Computed values

Calculations on velikite (Cu₂HgSnS₄) (-3% equibiaxial strain in (001)) with PBEsol+D3(BJ) yield a cell volume per atom of 20 Å3/atom. Calculations on MnPd (P4/mmm) (at 3 GPa) with DFT (PBEsol) (remark: not the ground state; doubtful) yield a c-axis lattice parameter of 3.416 angstrom and a maximum distance from Mn to its first-shell neighbors of 2.879 angstrom. Measurements on MnPd (P4/mmm) at ambient pressure find a = 2.877, c = 3.585 Å (diffraction). With hybrid DFT (HSE06), we obtain for Bi₄SiSe₈ (F4̄3m) a computed energy band gap of 1.4 eV. Calculations on Fe₂Pd₃ (Cmcm) (moments alternating up-down-up-down) with hybrid DFT (HSE06) yield a net magnetic moment μ of 0.0 μB/atom. Calculations on LaDyCu2Si2 (P-3m1) with DFT (PBEsol) yield a spin polarisation near the Fermi level of -77.28 % and a maximum site-projected spin moment of 4.781 μ_B. Calculations on CoAg₃Au₃In₅ (P3m1) with hybrid DFT (HSE06) yield a computed energy band gap of 0.0 eV. Calculations on NaCaSb (F4̄3m) with hybrid DFT (HSE06) yield a cell volume per atom of 33 Å3/atom. With SCAN+rVV10, we obtain for C₂N₄O₄S₃ (C2/c) (at 1.5 GPa) a directionally averaged hole effective mass (harmonic mean) of 2.423 m_e.